According to r2SCAN, La₃AuO (Pnma, orthorhombic) has a shear modulus μ of 25 GPa and a Young's modulus (Y) of 66 GPa. At the derived from AMSET without the carriers' screening of phonons (r2SCAN's bands fitted to HSE06's, with spin-orbit coupling), and from the phonons' Boltzmann equation (r2SCAN+rVV10) level, MgSnP2 (I-42d) shows a maximum p-type thermoelectric figure of merit at 900 K (κ_L scaled from 300 K) of 0.413. At the r2SCAN level, Sc3GeS2 (C2/m) (spin-orbit: if heavy) shows an α²F-weighted log-average phonon energy from r2SCAN, including any correction for SOC of 25.1 meV, a λ × mean-squared phonon energy from r2SCAN (SOC correction included, if any) of 184 meV² and a thermodynamic critical field μ₀H_c(T = 0 K) of 0 mT. According to vdW-DF3-opt2, osbornite (titanium nitride) has a V/N of 9.4 Å^3/atom. In experiments on it, the volume is 9.51 Å³/atom (diffraction). According to Boltzmann equation in r2SCAN+U, with Mg's mass set to 54.9, MgCr₂O₄ (magnesium chromite) (Fd3̄m, cubic) (temperature: 300, mass of: Mg, mass: 54.9) (remark: without scattering by spins) has an average lattice thermal conductivity at 300 K (BTE, r2SCAN+U) with the atomic mass of one element changed of 51.63 W/(m·K), a κ_L along the highest-κ_L direction with one element's mass modified (BTE, r²SCAN+U, 300 K) of 51.63 W/(m·K), a κ_lat along the lowest-conductivity axis (T = 300 K, BTE, r²SCAN+U, mass of one atomic species changed) of 51.63 W/(m·K), a r²SCAN+U Boltzmann-transport phonon thermal conductivity anisotropy factor (maximum/minimum) at 300 K with one element's atomic mass altered of 1.00, a r2SCAN+U BTE mean phonon thermal conductivity κ_ph at 300 K with no isotope disorder and the mass of one element substituted of 53.65 W/(m·K) and a lattice thermal conductivity along the a axis at 300 K from the Boltzmann transport equation using r²SCAN+U, with the mass of one element altered of 51.63 W/(m·K). At the optB86b-vdW level, Ca₂N (dicalcium nitride) (R3̄m, rhombohedral) shows a ρ of 2.24 g/cm^3, a decomposition energy (negative if stable) of -75 meV per atom and a DOS at E_F of 0.31 per eV per atom. At the AMSET without the carriers' screening of phonons (r2SCAN's bands fitted to HSE06's, with spin-orbit coupling) level, BiSc(BO₃)₂ (R3̄, rhombohedral) shows a polar optical phonon (POP) fraction of intrinsic electron scattering at 300 K of 92 %, an AMSET n-type PF_best/PF_worst at 300 K and the optimal doping for the best axis of 1.2, a peak n-type thermoelectric power factor S²σ at 300 K along the most favorable axis, from AMSET of 3.3 μW/(cm K²), an electrical conductivity at an electron concentration of 10¹⁹ cm⁻³ and 300 K (AMSET) of 9 S/cm and an electron mobility at n = 10¹⁹ cm⁻³ and 300 K (AMSET) of 5 cm²/Vs. According to r2SCAN+rVV10, Gd₂ReC₂ (Pnma, orthorhombic) has a ρ of 10.33 g/cm^3, a decomposition energy (negative if stable) of -81 meV per atom, an E_coh per atom of 6.84 eV/atom and a DOS at E_F of 0.19 per eV per atom. According to r2SCAN+rVV10, SrNiTeO6 (P312) has a K_0 of 116 GPa. At the r2SCANh level, MgTe2O5 (Pbcn) shows a total (electronic + ionic) dielectric constant of 14.2. Experimentally, it has a static permittivity of 10.5 (ceramic, at 5.3 GHz). According to HSE06, AgHg₂AlS₄ (I4̄2m, tetragonal) (remark: without LO-TO splitting) has an ω_max(Γ) of 424 cm^-1. At the r2SCAN+U level, β-copper(II) orthovanadate shows a magnetic moment of 0.00 μB per atom. According to r2SCAN, Nb₄SnC₂ (Cmcm, orthorhombic) has a shear modulus μ of 81 GPa and a Young's modulus (Y) of 215 GPa. According to r2SCAN, Sc5Ga2O2 (Imma) has a V/N of 17.7 Å^3/atom. At the r2SCAN level, Sr5Ge2N6 (C2/c) shows a BTE-calculated LTC along the a axis at 300 K using r2SCAN of 1.26 W/(m·K), a κ_ph(300 K) parallel to b from the Peierls–Boltzmann equation at the r²SCAN level of 1.10 W/(m·K), a κ_L along c at 300 K (r2SCAN-BTE) of 1.06 W/(m·K), a Λ_50 at 300 K (phonon BTE, r2SCAN) of 2.0 nm, an isotopically pure average lattice thermal conductivity at 300 K (r2SCAN, BTE) of 1.15 W/(m·K) and a four-phonon scattering rate of heat-carrying phonons normalized to their total rate at 300 K (Boltzmann equation, r2SCAN functional) of 17.0 %. At the PBEsol level, chalcopyrite CuGaS2 (I-42d) (temperature: 300) shows a maximum directional κ_lat at T = 300 K from the phonon BTE with PBEsol force constants of 15.53 W/(m·K), an orientation-averaged κ_ph at 300 K with all elements monoisotopic, from PBEsol Boltzmann transport of 14.94 W/(m·K), a relative contribution of four-phonon processes to the scattering of heat-carrying modes at 300 K, from the Boltzmann transport equation with the PBEsol functional of 15.5 %, a thermal-conductivity-weighted median phonon mean free path Λ_50 at 300 K (Boltzmann transport, PBEsol) of 254.2 nm, a PBEsol lattice thermal conductivity κ_a at T = 300 K from the Peierls–Boltzmann equation of 14.45 W/(m·K) and a b-axis lattice thermal conductivity κ_lat at 300 K (PBEsol, phonon BTE) of 14.45 W/(m·K). In experiments on it, the thermal conductivity is 9.3 W/(m K) (295 K). According to r2SCAN, a (010)-oriented Tb₂TeS₂ surface (Immm, orthorhombic) has a specific surface energy of 0.44 J m-2. According to r2SCAN, Y₂FeSbO₇ (Imma, orthorhombic) (remark: without scattering by spins) has a BTE-calculated LTC along the a axis at 300 K using r2SCAN of 1.99 W/(m·K), a κ_ph(300 K) parallel to b from the Peierls–Boltzmann equation at the r²SCAN level of 2.26 W/(m·K), a κ_L along c at 300 K (r2SCAN-BTE) of 2.33 W/(m·K), an isotopically pure average lattice thermal conductivity at 300 K (r2SCAN, BTE) of 2.19 W/(m·K) and a maximum directional lattice thermal conductivity at 300 K from the Boltzmann transport equation with r2SCAN of 2.33 W/(m·K). According to r2SCAN, for the best-conducting or the mean polarisation, ScCo₂Sn (Fm3̄m, cubic) (remark: above a zero of ε1 at 1.52 eV that is too damped to count) has an energy of the lowest-lying plasmon mode for the most conducting or the mean polarization of 14.91 eV. At the r2SCAN level, Mg5Cd2In5 (C2/m) shows a magnetic moment of 0.00 μB per atom. According to r2SCAN, Sr2PtZn3 (Cm) has a width of the photon-energy interval showing hyperbolic behaviour of 0.00 eV, a C* value in CIELAB colour space of 8, a lightness index L* of 81, an a* (CIE 1976 L*a*b*) of 1, a CIELAB b* of 8 and a smallest principal value of ħω_p of 2.65 eV. According to r2SCAN+DMFT at 600 K with a fixed double counting, CoRu3 (Cmmm) (remark: with mostly assumed scattering) has an electronic contribution to the thermal conductivity of the paramagnetic phase at 600 K (DMFT) of 132.7 W/(m·K). According to r2SCAN, Ag2MgGeS4 (I-4) has a shear modulus μ of 16 GPa and a Young's modulus (Y) of 45 GPa. According to r2SCAN, with independent particles, BaLaO (P4/nmm, tetragonal) has a 193 nm k value of the film of 0.93 and a n_film(193 nm) of 1.32.